Calculations on MgYZn2Hg in I-4m2 with PBEsol yield a volume of 20 Å³/atom. Calculations on SnS2 in P21 with rVV10 yield a volume of 29 Å³/atom. Calculations on beta-GaSe in P63/mmc (+2% biaxial strain in the (10-10) plane, other dimensions held) with rVV10 yield a lowest optical phonon at the zone centre (negative if imaginary) of 13.15 cm⁻¹. With HISS+SOC, we obtain for 1T-SiTe2 in P-3m1 (+1% uniaxial deformation along [11-20]) a computed band gap of 0.0 eV. When unstrained MnPt3 (Pm-3m) is measured, the saturation moment per atom is 1.01 μB. With SCAN, we obtain for L12 MnPt3 in Pm-3m (-1% biaxial strain in the (111) plane) a net moment of 1.1 μB/atom. Calculations on Sr3Be3SbAs2H3 in R3 with r2SCAN yield a computed band gap of 1.9 eV. With PBEsol, we obtain for Mg2Cu3P in R-3m (lattice fixed to that of Mg2Cu3As) a lowest optical phonon at the zone centre (negative if imaginary) of 86.63 cm⁻¹. Calculations on LiNi2P2 in I4/mmm with PBEsol yield a bulk modulus of 134 GPa.